DFT results

formula & space group & case & functional & remark & result & measured \\
\hline
Hf2ZrTiN4 & P2/m & -1% biaxial strain in the (001) plane & PET-OMat-S (machine-learned potential) & - & energy relative to the unstrained structure 2.931 meV/atom; mean in-plane normal stress in the tension-positive convention -4.183 GPa & - \\
TiCoCuAl & P4mm, #99 & uniaxially strained by +1% along [100] & DFT (PBE) & - & D(E) averaged from about 0.2 eV below to about 0.2 eV above E$_{F}$ 0.703 states/eV per atom; average Fermi velocity 2.992 10⁵ m/s & - \\
lithium hydride & Fm-3m, #225 & uniaxially strained by +1% along [111] & DFT-LDA & - & computed minimum vertical band gap 2.539 eV & - \\
Y$_{2}$ScAlO$_{6}$ & P4/mmm, #123 & - & DFT (PBEsol) & doubtful & direction-averaged hole mass m$_{h}$ (harmonic mean) 0.696 m_0 & - \\
CsCl-type MgLi & - & - & r2SCAN meta-GGA & - & atomic volume 20.0 A^3/atom & - \\
tantalum(V) oxide & Cmmm, #65 & uniaxially strained by -0.8% along [100] & r2SCAN meta-GGA & doubtful & conduction-band effective mass 0.43 m_0 & - \\
Ir$_{3}$Co$_{3}$Al$_{2}$ & P-6m2, #187 & - & vdW-DF2 & doubtful & atomic volume 14.2 A^3/atom & - \\
Sc$_{2}$Mn$_{12}$GaGe$_{11}$ & P-6m2, #187 & - & DFT (PBE) & - & lattice parameter along the a axis 5.121 Å; cell length c 16.25 Å & - \\
C15 CaAl$_{2}$ & Fd-3m, #227 & P = 1 GPa & PBEsol+D3 & - & atomic volume 20.2 A^3/atom & CaAl2 (Fd-3m) at ambient pressure: volume 21.49 Å³/atom (diffraction) \\
ordered Si$_{0.5}$Ge$_{0.2}$Sn$_{0.3}$ & R3m, #160 & P = 3 GPa & DFT (PBEsol) & - & relative volume change -4.069 % & - \\
monoclinic hafnium dioxide & - & under biaxial strain of +2% in the (001) plane, other dimensions fixed & PW91 & - & direction-averaged hole mass m$_{h}$ (harmonic mean) 2.286 m_0; energy relative to the unstrained structure 14.50 meV/atom; mean in-plane normal stress in the tension-positive convention 9.350 GPa & - \\
ScCu$_{2}$AlO$_{4}$ & C2/m, #12 & - & DFT (PBE) & - & computed minimum vertical band gap 2.091 eV & - \\
orthorhombic La$_{2}$TiO$_{5}$ & - & uniaxially strained by +1.6% along [100] & r2SCAN meta-GGA & - & atomic volume 15.6 A^3/atom & unstrained La2TiO5 (Pnma): volume 15.47 Å³/atom (diffraction) \\
Ga2ScAlO6 & R3 & R3 order with 12% unlike pairs & SevenNet-0 (machine-learned potential) & - & atomic volume 10.2 A^3/atom & - \\
ScB$_{5}$P$_{6}$ & Amm2, #38 & - & rev-vdW-DF2 & - & D$_{calc}$ 2.428 g/cm³; mean distance to the closest neighbouring atom 1.908 Å; lattice parameter along the a axis 6.472 Å; unit-cell edge length b 3.265 Å; cell length c 18.44 Å; average Sc-site bond length (3 nearest neighbors) 2.334 Å & - \\
BaCuZrO$_{4}$ & I4mm, #107 & P = 4 GPa & DFT (PBE) & doubtful & D(E) averaged from about 0.2 eV below to about 0.2 eV above E$_{F}$ 0.112 states/eV per atom & - \\
LaYAl2O6 & P4/mmm & - & SevenNet-l3i5 (machine-learned potential) & - & ΔE$_{f}$ -3.25 eV/atom & - \\
stannic oxide & P3$_{2}$21, #154 & - & DFT-LDA & - & atomic volume 14.5 A^3/atom & SnO2 (P42/mnm): volume 11.92 Å³/atom (diffraction) \\
Ti$_{3}$Ru$_{2}$Al$_{3}$ & Pmm2, #25 & uniaxially strained by +1.6% along [100] & DFT (PBEsol) & doubtful: the run may have ended in a false, metastable or unconverged electronic or spin state & maximum site-projected spin moment 0.039 Bohr magnetons & - \\
Al$_{2}$Ga$_{2}$P$_{3}$As & Pm, #6 & uniaxially strained by -1.6% along [100] & DFT (PBE) & - & conduction-band effective mass 0.30 m_0 & - \\
IrSn$_{2}$ & Fm-3m, #225 & - & DFT-LDA & - & minimum optical phonon frequency ω$_{min}$ at the Γ point (imaginary modes negative) 148.8 cm^-1 & - \\
PbMgFeH$_{6}$ & F-43m, #216 & P = 4 GPa & MACE-MPA-0 (machine-learned potential) & - & atomic volume 8.7 A^3/atom & - \\
MgZn$_{2}$O$_{3}$ & P3m1, #156 & P3m1-ordered, unlike-pair fraction 17% & DFT (PBEsol) & - & ΔE$_{f}$ -1.90 eV/atom & - \\
NaP$_{2}$BiSe$_{6}$ & P2$_{1}$, #4 & - & DFT (PBE) & - & direction-averaged hole mass m$_{h}$ (harmonic mean) 1.294 m_0 & - \\